{"formula": "corundum-type Ti2O3", "sg": "R-3c", "experiment": "a = 5.157, c = 13.61 Å (corundum, 296 K, X-ray diffraction), density 4.6 g/cm³ (trigonal)", "xc": "DFT-PBEsol", "cell length a [Å]": 5.040, "c-axis length [Å]": 13.88, "volumetric mass density [g/cm^3]": 4.692, "average distance from each atom to its closest neighbor [Å]": 1.999, "shortest interatomic contact [Å]": 1.999}
{"formula": "WMoCuAl5", "sg": "P4/mmm", "case": "V_{Al}^{0} center (next to 6 Al, 2 Cu, 2 Mo and 2 W), 32-atom cell", "xc": "DFT-PBE", "mean outward NN displacement Δr around the defect [Å]": -0.061, "largest displacement magnitude among host-lattice atoms [Å]": 0.167}
{"formula": "BeZnO2", "sg": "P3m1", "xc": "DFT-PBE", "cell length a [Å]": 2.981, "c-axis length [Å]": 15.00}
{"formula": "K4AgAuAs2", "sg": "C2/m", "xc": "HSE06@PBE", "theoretical bandgap energy [eV]": 1.66}
{"formula": "beta-NaFeO2-type ZnGeN2", "experiment": "band gap 3.3 eV (approximate value)", "xc": "DFT-PBEsol", "theoretical bandgap energy [eV]": 1.98}
{"formula": "ordered InAl0.5Ga0.5O3", "sg": "R3", "xc": "MACE-MPA-0 (machine-learned potential)", "volume per atom [Å^3/atom]": 11.2}
{"formula": "Hf2TiS6", "sg": "C2/m", "case": "two-dimensional (2D) nanosheet, 1 layer", "xc": "GLLB-SC", "m_e* [m₀]": 0.60}
{"formula": "In", "sg": "Im-3m", "case": "(110) surface, 10.8 Å film", "experiment": "In (tetragonal, In type, I4/mmm): work function 4.08 eV", "xc": "DFT-PBE", "WF [eV]": 3.74}
{"formula": "PtPdSi2 (010) surface", "sg": "Pmc21", "case": "12.1 Å film", "xc": "DFT-PBE", "WF [eV]": 4.76}
{"formula": "SnSe", "case": "slab model of the (110) surface, about 11 Å thick, with Te for the outermost Se", "xc": "DFT-PBEsol", "remark": "doubtful: the k-mesh, or the interpolation on it, may be too coarse", "WF [eV]": 4.29}
{"formula": "ScIn3O6", "sg": "R3", "xc": "GW (G0W0 from PBEsol)", "theoretical bandgap energy [eV]": 3.42}
{"formula": "GaAlNAs (11-20) surface", "sg": "P3m1", "case": "5.4 Å film", "xc": "DFT-r2SCAN", "EA [eV]": 4.48}
{"formula": "Cd2ZnSSe2", "sg": "I-4m2", "xc": "DFT (LDA)", "remark": "doubtful: it includes the strain energy of another functional's geometry", "E_f [eV atom⁻¹]": -0.61}
{"formula": "orthorhombic PtGe", "case": "Sn_{Ge} center, 1 in 16", "xc": "rev-vdW-DF2", "mean density of states in a window of roughly ±0.4 eV centred on E_F [states/eV per atom]": 0.272}
{"formula": "hexagonal GaP (11-20) surface", "case": "3.9 Å film", "experiment": "GaP (zinc-blende, F-43m): surface energy 1.9 J/m² ((110) face)", "xc": "PBEsol+D3(BJ)", "E_surf [J/m^2]": 0.92}
{"formula": "ordered In0.5Ga0.5N", "sg": "P3m1", "case": "C_{N} center (next to 1 Ga and 3 In), 1 in 18", "xc": "DFT-PBE", "remark": "doubtful: the moment doesn't fit the electron count, so bands are partly filled on this k-mesh", "net μ_spin per cell [μB]": 0.819, "largest local magnetic moment (spin contribution) [μB]": 0.213}
{"formula": "Cu3Pt (111) surface", "sg": "Pm-3m", "case": "8.6 Å film", "xc": "DFT (LDA)", "WF [eV]": 5.38}
{"formula": "ordered ZrS1.5Se0.5", "sg": "P3m1", "xc": "GFN1-xTB (tight binding)", "remark": "doubtful: it relaxed to a cell whose proportions differ from the given one's by over 8%", "mean density of states in a window of roughly ±0.4 eV centred on E_F [states/eV per atom]": 0.578}
{"formula": "benitoite (BaTiSi3O9)", "case": "Ba_{i}^{0} center, 28-atom cell", "xc": "PBEsol+U", "remark": "doubtful: a missing or small moment may come from starting with too little spin, or none", "theoretical largest gap near E_F [eV]": 4.526, "theoretical gap between the highest occupied and lowest unoccupied levels [eV]": 0.000}
{"formula": "Co2PtNiAl4 (110) surface", "sg": "P4/mmm", "case": "9.9 Å film", "xc": "DFT-PBEsol", "average distance from each atom to its closest neighbor [Å]": 2.447, "film thickness measured between the outermost atomic centers [Å]": 8.316, "shortest interatomic contact [Å]": 2.360}
{"formula": "TiZnTe4 (100) surface", "sg": "P2/m", "case": "11.8 Å film", "xc": "DFT (LDA)", "WF [eV]": 5.25}
{"formula": "B2CS", "sg": "R3m", "xc": "PET-OMAD-S (machine-learned potential)", "E_f [eV atom⁻¹]": -0.11}
{"formula": "RuIrSi4", "sg": "R-3m", "case": "(11-20) surface, 3.8 Å film", "xc": "DFT-PBEsol", "WF [eV]": 4.81}
{"formula": "HfTi3O8", "sg": "C222", "xc": "PBE+U", "theoretical largest gap near E_F [eV]": 2.733, "theoretical gap between the highest occupied and lowest unoccupied levels [eV]": 2.733}
{"formula": "BaHfZn2 (110) surface", "sg": "P4/mmm", "case": "7.5 Å film", "xc": "DFT-PBE", "average distance from each atom to its closest neighbor [Å]": 2.950, "film thickness measured between the outermost atomic centers [Å]": 6.338, "shortest interatomic contact [Å]": 2.754}
{"formula": "PbSnSTe", "sg": "R3m", "xc": "GLLB-SC", "m_e* [m₀]": 0.16}
{"formula": "VSnS2Se2", "sg": "C2/m", "xc": "PBE+D3(BJ)", "volume per atom [Å^3/atom]": 21.3}
{"formula": "ordered HgS0.5Se0.5", "sg": "P-4m2", "case": "V_{S}^{0} center, 32-atom cell, from the pure elements", "xc": "DFT (LDA)", "remark": "doubtful: it includes the strain energy of another functional's geometry", "formation energy E_f [eV]": 2.72}
{"formula": "wurtzite LiBr", "sg": "P63mc", "xc": "DFT-r2SCAN", "remark": "doubtful", "cell length a [Å]": 4.146}
{"formula": "ordered PbS0.6Se0.4", "sg": "R-3m", "xc": "DFT-r2SCAN", "theoretical lowest direct band-gap energy E_dir [eV]": 0.669}
{"formula": "rhombohedral Bi2Se3", "case": "two-dimensional (2D) nanosheet, 3 layers", "experiment": "Bi2Se3 (tetradymite-type, 2 quintuple layers, R-3m): optical gap 0.8 eV (few layers, film, 2 layers, optical absorption)", "xc": "PBE+rVV10L", "theoretical bandgap energy [eV]": 0.37}
{"formula": "MnPt2Ni9", "sg": "P2/m", "case": "V_{Pt}^{0} center, 24-atom cell, from the pure elements", "xc": "SevenNet-l3i5 (machine-learned potential)", "formation energy E_f [eV]": 1.75}